Simulation summary

According to DD-r2SCANH with spin-orbit coupling, grumiplucite (Bi2HgS4) (space group C2/m) has a calculated band gap of 1.43 eV. Experimentally, it has a band gap of 1.41 eV (powder, diffuse reflectance).

According to HSE06, Na2O4S (space group I-42m) has a magnetic moment of 0.00 μB/atom.

According to r2SCAN, Li4Ni3O8Sc (space group R-3m) has a magnetic moment of 0.19 μB/atom.

At the HSE06 level, SbSe6Y3 (space group C2/m) shows a calculated least direct gap of 1.86 eV.